Simulation summary

Q: What does PBE+rVV10L give for the (010) surface of Pb₅SnSe₆ in No. 12 (thickness t = 19.3 Å)?
A: The computed band gap is 0.00 eV.

Task: estimate the PBEsol result for the (110) surface of YScInN₃ in No. 107 (thickness t = 7.0 Å).
Answer: computed band gap 0.88 eV

Task: estimate the HSE06@PBE result for rutile GeO2 in P42/mnm.
Answer: computed band gap 3.43 eV
In the lab, it shows a band gap of 4.68 eV (rutile, 10 K, optical absorption).

Task: estimate the HSE06@PBE result for the (101̄0) surface of wurtzite SiGe (H-terminated 13.6 Å slab).
Answer: computed band gap 1.34 eV
In the lab, Si0.5Ge0.5 (alloy, amorphous) shows an optical gap of 1.43 eV (film, hydrogenated a-Si,Ge:H, about 50 at.% Ge, magnetron sputtered, Tauc plot).

Q: What does PBE+D3(BJ) give for a nanosheet of WSSe in No. 12 (1 ML)?
A: The computed band gap is 1.68 eV.
When WSSe (P3m1) is measured, the optical gap is 1.9 eV (film, 1 layer, 0 K, photoluminescence).

Q: What does rev-vdW-DF2 give for BaTiSO₂ in No. 123?
A: The computed band gap is 0.58 eV.

Q: What does vdW-DF-C09 give for BaMg₂PbSb in No. 25?
A: The computed band gap is 0.00 eV.

Q: What does PW91 give for MnP-type nickel germanide?
A: The computed band gap is 0.00 eV.

Q: What does PBE+D3(BJ) give for BiSb₃Se₃Te₃ in No. 8 (remark: doubtful: the gap is so narrow that the bands may be crossed or inverted)?
A: The computed band gap is 0.12 eV.

Q: What does PBEsol give for the (001) surface of HfSe₂ (hafnium diselenide) in No. 14 (thickness t = 6.6 Å)?
A: The computed band gap is 1.41 eV.
As measured, bulk HfSe2 (P-3m1) has a band gap of 1.1 eV.

Q: What does PBEsol give for Rh3Si2 in P-3m1?
A: The computed band gap is 0.00 eV.

Task: estimate the r²SCAN result for the (110) surface of IrCuAl₂ in No. 67 (thickness t = 6.5 Å).
Answer: computed band gap 0.00 eV

Task: estimate the LDA result for Sn₅GeC₆ in No. 157.
Answer: computed band gap 1.44 eV

Q: What does rev-vdW-DF2 give for a nanosheet of orthorhombic germanium selenide (2 layers thick)?
A: The computed band gap is 1.03 eV.
Experimentally, GeSe (Pnma) has a band gap of 1.26 eV (nanostructure, 4 layers, diffuse reflectance).

Task: estimate the HSE06 result for BaSrTi₂O₆ (BST50) in No. 225.
Answer: computed band gap 3.12 eV
Measurements on Ba0.5Sr0.5TiO3 (alloy, Pm-3m) find an optical gap of 3.2 eV (film, spin-coated at 8000 rpm on Si(100), annealed 850 C, reflectance Tauc plot).

Task: estimate the LDA result for a sheet of 3R-MoS2 in R3m (1 layer).
Answer: computed band gap 1.79 eV

Task: estimate the HSE06 result for the (100) surface of BaHCl in P4/nmm (8.8 Å film).
Answer: computed band gap 4.70 eV

Q: What does r²SCAN give for ZnCuF₄ in No. 140?
A: The computed band gap is 1.88 eV.

Q: What does LDA (VWN) give for the (112̄0) surface of TlYS₂ in No. 166 (thickness t = 7.9 Å)?
A: The computed band gap is 1.80 eV.

Q: What does HSE06 give for Cd₂HgSeTe₂ in No. 156?
A: The computed band gap is 0.54 eV.

Task: estimate the HSE06@PBE result for the (110) surface of HfSnS₄ in No. 74 (thickness t = 10.3 Å).
Answer: computed band gap 1.98 eV

Q: What does PBE give for BeGeAs₂ in No. 156?
A: The computed band gap is 0.00 eV.

Q: What does LDA give for the (112̄0) surface of WC-type molybdenum monocarbide (thickness t = 10.2 Å)?
A: The computed band gap is 0.00 eV.
In experiments on bulk MoC (phase not stated), the band gap is 0 eV (a metal, no gap).

Q: What does PBE give for the (110) surface of Hf2Pd in I4/mmm (11.5 Å film)?
A: The computed band gap is 0.00 eV.